Computed values

Crystal, Space group, Case, Functional, Remark, Result, experiment
BaMn2Sb2, I4/mmm, -, r2SCAN+D4, -, spin moment of Mn 4.13 μB, "ordered moment 3.83 μB (for Mn, at 6 K, by neutron diffraction, on a single crystal)"
bismuth zinc oxyborate (Bi2ZnB2O7), Pba2, -, rVV10, -, isotropic shear modulus 45.1 GPa; isotropic Young's modulus 118 GPa; isotropic Poisson's ratio 0.307; elastic constant C11 168 GPa; elastic constant C12 69.4 GPa; elastic constant C13 70.5 GPa, -
nickel monoboride (NiB), Cmcm, -, revPBE, -, lattice constant a 2.966 Å; lattice constant b 7.399 Å; lattice constant c 2.996 Å, "a = 2.93 Å (oC8, on the paper's own axes)"
AgIn3K2Se6, C2/c, -, vdW-DF3-opt2, -, formation energy -0.7 eV per atom, -
CRe2, P63/mmc, -, rVV10, -, formation energy 0.0 eV per atom, -
NbIr, P4/mmm, -, B3LYP, -, volume 16 Å³ per atom, volume 15.68 Å³/atom (diffraction)
matlockite-type strontium fluorochloride, -, -, RPBE, -, volume 22 Å³ per atom, volume 19.74 Å³/atom (diffraction)
millerite (NiS), R3m, -, AM05, -, spin moment of Ni 0.00 μB, "NiS (NiAs type, P63/mmc): ordered moment 1.66 μB (for Ni, 4.2 K, neutron diffraction)"
α-zirconium, P63/mmc, -, BEEF-vdW, -, isotropic shear modulus 37.1 GPa; isotropic Young's modulus 98.5 GPa; isotropic Poisson's ratio 0.327; elastic constant C11 150 GPa; elastic constant C12 62.5 GPa; elastic constant C13 65.6 GPa, "shear modulus 36 GPa (hcp, polycrystal, commercially pure grade 702, may contain Hf), Young's modulus 90 GPa, Poisson's ratio 0.323 (298 K, ultrasonic sound velocities), C11 143.4 GPa (single crystal, ultrasonic), C12 74 GPa (experimental value quoted from Landolt-Börnstein), C13 65.4 GPa (alpha, hcp, single crystal, 292.85 K, adiabatic)"
cubic perovskite cesium calcium chloride, Pm-3m, using the r2SCAN-rVV10 relaxed structure, r2SCAN0, -, calculated band gap 8.0 eV, -
lithium fluoride (LiF), Fm-3m, -, r2SCAN+rVV10, -, cohesive energy 4.46 eV per atom, "cohesive energy 202.11 kcal/mol (single crystal, 0 K)"
gadolinium orthoferrite (GdFeO3), Pnma, -, HSE, the highest of several in any direction, LO phonon at Γ 643 cm⁻¹, -
Heusler GeMnRh2, Fm-3m, -, MS2, -, lattice constant a 6.008 Å, a = 6.03 Å (L2_1 Heusler)
beta-gallium(II) sulfide, -, using the r2SCAN-rVV10 relaxed structure, r2SCANh, -, calculated band gap 2.4 eV, band gap 2.5 eV
CaMn2O4, Pbcm, -, r2SCAN+D4, -, formation energy -2.5 eV per atom, -
α-titanium, P63/mmc, -, optB86b-vdW, -, volume 17 Å³ per atom, volume 17.64 Å³/atom (diffraction)
c-boron nitride, -, -, GGA-PBEsol, -, electronic permittivity 4.63, electronic permittivity 4.5
double perovskite CaO6Sr2W, P21/c, -, SCAN, -, lattice constant a 5.732 Å; lattice constant b 5.864 Å; lattice constant c 9.978 Å; cell angle β 125.12 degrees, "a = 5.77, b = 5.854 Å (powder X-ray diffraction, on the paper's own axes)"
Laves phase CsBi2, Fd-3m, -, r2SCAN0, -, formation energy -0.3 eV per atom, -
epsilon-FeSi, P213, -, r2SCAN+D3, -, bulk modulus 254 GPa, "bulk modulus 160 GPa (B20, powder, neutron diffraction)"
perovskite potassium magnesium fluoride, -, -, r²SCAN, -, isotropic shear modulus 53.5 GPa; isotropic Young's modulus 131 GPa; isotropic Poisson's ratio 0.228; elastic constant C11 155 GPa; elastic constant C12 42.8 GPa; elastic constant C13 42.8 GPa, "shear modulus 48.8 GPa, Poisson's ratio 0.234 (perovskite, single crystal, 298 K, Hill average of single-crystal constants, ultrasonic pulse), C11 138 GPa, C12 44.1 GPa (298 K, ultrasonic pulse superposition)"
thallium (Tl), P63/mmc, -, LDA, -, bulk modulus 44 GPa, bulk modulus 36.6 GPa (piston-cylinder compression)
inverse spinel cobalt ferrite, Imma, -, GGA-PBE, -, volume 10 Å³ per atom, -
L12 Pt3Sc, Pm-3m, -, r2SCAN+D4, -, formation energy -1.1 eV per atom, "formation enthalpy -380 kJ/mol, or -0.98 eV/atom"